Computed values

compound  space group  case  method  remark  result  observed
Mo2WVSe5Te3  Pm, No. 6  -  r²SCAN+D3(BJ)  -  a-axis lattice constant 5.873 Å; lattice constant b 3.391 Å; c lattice constant 13.46 Å; theoretical density 7.458 g/cm³; mean NN distance 2.554 Å; lattice angle β of the conventional cell 90.35 deg  -
BaIn4Sb2  C2/m, No. 12  -  PBEsol  -  a-axis lattice constant 11.95 Å; lattice constant b 5.085 Å; c lattice constant 8.895 Å; theoretical density 6.679 g/cm³; mean NN distance 2.984 Å; lattice angle β of the conventional cell 129.4 deg  -
CH7N7O4  Pc, No. 7  -3% (001) biaxial strain  r²SCAN+D3(BJ)  -  a-axis lattice constant 3.285 Å; lattice constant b 7.062 Å; c lattice constant 14.31 Å; theoretical density 1.818 g/cm³; mean NN distance 1.116 Å; shortest O–X distance (X in the first shell) 1.223 Å  CH7N7O4 (Pc): a = 3.599 Å (single crystal, 293 K, single-crystal X-ray diffraction, on the paper's own axes)
Ca8Ni3Pt  Pm, No. 6  -0.8% uniaxial strain parallel to [001]  r2SCAN  -  a-axis lattice constant 5.977 Å; lattice constant b 4.053 Å; c lattice constant 14.46 Å; theoretical density 3.280 g/cm³; mean NN distance 2.746 Å; shortest Ni–X distance (X in the first shell) 2.348 Å  -
Cs2CuCo3F12  R-3m, No. 166  -  PBE+U  -  a-axis lattice constant 7.415 Å; c lattice constant 17.86 Å  -
V3Ag  Pm-3m, No. 221  at 5 GPa  r2SCAN  -  a-axis lattice constant 3.820 Å; theoretical density 7.765 g/cm³; mean NN distance 2.701 Å; shortest V–X distance (X in the first shell) 2.701 Å; distance from V to its farthest first-shell neighbor 2.701 Å; dilatation ΔV/V -2.595 %  -
Pd2AgCu2In  P-6m2, No. 187  at 4 GPa  r2SCAN  -  a-axis lattice constant 4.336 Å; c lattice constant 5.454 Å; theoretical density 10.52 g/cm³; mean NN distance 2.578 Å; shortest In–X distance (X in the first shell) 2.504 Å; distance from In to its farthest first-shell neighbor 2.851 Å  -
Au8Ge  I4/mmm, No. 139  -  r2SCAN  -  a-axis lattice constant 8.933 Å; c lattice constant 3.977 Å; theoretical density 17.25 g/cm³; mean NN distance 2.888 Å  -
Mo2Cr3C2  C2/m, No. 12  -1.2% uniaxial strain parallel to [100]  r2SCAN  -  a-axis lattice constant 8.358 Å; lattice constant b 2.869 Å; c lattice constant 6.648 Å; theoretical density 8.486 g/cm³; mean NN distance 2.097 Å; shortest Cr–X distance (X in the first shell) 2.021 Å  -
Pd2CuSn  P4/mmm, No. 123  -  r2SCAN  -  a-axis lattice constant 3.999 Å; c lattice constant 3.839 Å; theoretical density 10.68 g/cm³; mean NN distance 2.772 Å  Pd2CuSn (cabriite): density = 10.7 g/cm³
Hf2ZrTiN4  C2/m, No. 12  -1% uniaxial strain parallel to [100]  r2SCAN  -  a-axis lattice constant 10.38 Å; lattice constant b 3.181 Å; c lattice constant 5.500 Å; theoretical density 10.24 g/cm³; mean NN distance 2.202 Å; shortest Zr–X distance (X in the first shell) 2.266 Å  -
MnFe4Pd2Ni  P4/mmm, No. 123  -  r2SCAN  -  a-axis lattice constant 2.669 Å; c lattice constant 14.60 Å; theoretical density 8.778 g/cm³; mean NN distance 2.602 Å; shortest Ni–X distance (X in the first shell) 2.513 Å; distance from Ni to its farthest first-shell neighbor 2.669 Å  -
LaLuCu2O6  R32  at 12 GPa  r2SCAN  -  a-axis lattice constant 5.355 Å; c lattice constant 12.56 Å; theoretical density 8.574 g/cm³; mean NN distance 1.983 Å; shortest Cu–X distance (X in the first shell) 1.897 Å; distance from Cu to its farthest first-shell neighbor 1.922 Å  -
TaCoNi2  Amm2, No. 38  +1.5% (001) biaxial strain  r2SCAN  -  a-axis lattice constant 4.211 Å; lattice constant b 5.263 Å; c lattice constant 8.713 Å; theoretical density 12.29 g/cm³; mean NN distance 2.475 Å; shortest Ni–X distance (X in the first shell) 2.455 Å  -
Fe5Co6Ga  Cmmm  -  PBEsol  -  a-axis lattice constant 3.973 Å; lattice constant b 11.94 Å; c lattice constant 5.606 Å; theoretical density 8.775 g/cm³; mean NN distance 2.413 Å; shortest Fe–X distance (X in the first shell) 2.401 Å  -
Al7P5As2  R3m, No. 160  -  r2SCAN  -  a-axis lattice constant 3.910 Å; c lattice constant 67.06 Å; theoretical density 2.769 g/cm³; mean NN distance 2.382 Å  -
Hf3ZrPd4Ge4  Cm, No. 8  -1% uniaxial strain parallel to [100]  r2SCAN  -  a-axis lattice constant 15.06 Å; lattice constant b 4.288 Å; c lattice constant 7.396 Å; theoretical density 10.66 g/cm³; mean NN distance 2.609 Å; shortest Hf–X distance (X in the first shell) 2.714 Å  -
Sr2Pt6Si  C2/m, No. 12  -1.5% uniaxial strain parallel to [100]  r2SCAN  -  a-axis lattice constant 9.689 Å; lattice constant b 5.713 Å; c lattice constant 6.208 Å; theoretical density 13.70 g/cm³; mean NN distance 2.581 Å; shortest Pt–X distance (X in the first shell) 2.432 Å  -
BaScAuTe3  Cmcm, No. 63  -1.6% (001) biaxial strain  HSE06  -  a-axis lattice constant 4.318 Å; lattice constant b 14.61 Å; c lattice constant 11.31 Å; theoretical density 7.095 g/cm³; mean NN distance 2.893 Å; shortest Sc–X distance (X in the first shell) 2.965 Å  -
Co2Al5  R-3m  no spin  PBEsol  -  a-axis lattice constant 2.753 Å; c lattice constant 43.68 Å; theoretical density 4.392 g/cm³; mean NN distance 2.524 Å  Co2Al5 (P63/mmc): density = 4.329 g/cm³ (X-ray)
MgCd6Se5Te2  R3m, No. 160  -  HSE06  -  a-axis lattice constant 4.416 Å; c lattice constant 75.67 Å; theoretical density 5.257 g/cm³; mean NN distance 2.674 Å  -
RuAl2  I4/mmm, No. 139  +1% uniaxial strain parallel to [110]  r2SCAN  -  a-axis lattice constant 3.136 Å; c lattice constant 8.409 Å; theoretical density 6.227 g/cm³; mean NN distance 2.581 Å; shortest Ru–X distance (X in the first shell) 2.581 Å; distance from Ru to its farthest first-shell neighbor 3.136 Å  unstrained RuAl2 (Fddd): density = 6.206 g/cm³ (X-ray)
C17H13F3O5S  P-1, No. 2  at 0.5 GPa  rVV10  doubtful  a-axis lattice constant 8.059 Å  -
RbNa2Au3BiSb  R3m, No. 160  -  HSE06  -  a-axis lattice constant 5.979 Å; c lattice constant 21.92 Å; theoretical density 7.728 g/cm³; mean NN distance 2.996 Å  -